Simulation summary

Experimentally, CuFeO2 (R-3m) has a highest zone-centre phonon of 692 cm⁻¹ (delafossite 3R rhombohedral, single crystal, 300 K, polarized micro-Raman). With BLYP, we obtain for delafossite cuprous ferrite in R3̄m, No. 166 (remark: without LO-TO splitting) a top zone-centre optical mode of 603 cm^-1.

In experiments on Pb (Fm-3m), the longitudinal speed of sound is 2160 m/s, or 2.16 km/s (298 K, annealed), the transverse speed of sound is 0.7 km/s (isotropic) and the Debye temperature is 105 K (compiled low-temperature limit). With optB88-vdW, we obtain for fcc metallic lead a vL of 2.30 km/s, a transverse elastic wave velocity of 1.02 km/s and a Debye temperature of 106 K.